Computed values

formula	space group	system	measured	method	remark	result
Ba2MgSe2F2	P-4m2	-	-	r2SCAN	-	ρ_calc 4.776 g/cm3; average nearest-neighbor distance 2.628 Å; unit-cell parameter a 4.228 Å; c-axis length 9.626 Å; average distance from the Mg site to its 4 nearest neighbors 2.625 Å
Bi2O2Se	I4/mmm	+1.5% shear strain between [001] and [100]	unstrained Bi2O2Se (I4/mmm): hole mass = 2.41 m_e (single crystal, longitudinal, ARPES)	HISS+SOC	doubtful	orientationally averaged effective hole mass (harmonic average) 0.451 m_0
Mn-V-Cr compound MnV5Cr2	I4/mmm	-	-	SevenNet-l3i5 (machine-learned potential)	-	average volume per atom 12.4 Å³/atom
Hg5ZnSTe5	P3m1	-	-	Stillinger-Weber (force field)	without LO-TO splitting	highest Γ-point phonon frequency 316 1/cm
Zr-Au-Ga compound Zr2AuGa3	R-3m	-	-	PBEsol	-	reflectance R at λ = 589 nm 47.63 %; n(589 nm) 3.498; extinction coefficient k at 589 nm 2.546; n(193 nm) 1.249; extinction coefficient k at 193 nm 2.465
LaY3Si4 (lanthanum yttrium silicide)	Pm	Amm2 ordering, 39% unlike pairs	-	HSE06	-	density of states within about 0.4 eV of the Fermi energy 0.494 states/eV per atom
Au-Cu-Sn compound Au2CuSn4	R-3m	-	-	PET-OMat-S (machine-learned potential)	-	average volume per atom 23.5 Å³/atom
Ba3Al2Ge2 (barium aluminum germanide)	Immm	-	-	PBEsol	-	unit-cell parameter a 4.300 Å; lattice parameter b 5.033 Å; c-axis length 19.89 Å; ρ_calc 4.716 g/cm3; average nearest-neighbor distance 2.962 Å
Co-Sn compound Co7Sn	Fm-3m	-	-	PBEsol	-	net spin moment 1.22 Bohr magnetons per atom
ZrNb2ReS8	P3m1	-	-	GFN1-xTB (tight binding)	doubtful: it relaxed to a cell whose proportions differ from the given one's by over 8%	density of states within about 0.4 eV of the Fermi energy 0.813 states/eV per atom
SbBS	R-3m	-	-	LDA	-	average volume per atom 16.9 Å³/atom
Mn2FeCoC4	I-4	-	-	PBEsol	-	density of states within about 0.2 eV of the Fermi energy 0.430 states/eV per atom; spin polarisation near the Fermi level -90.32 %; largest local spin magnetic moment μ_spin 0.658 μB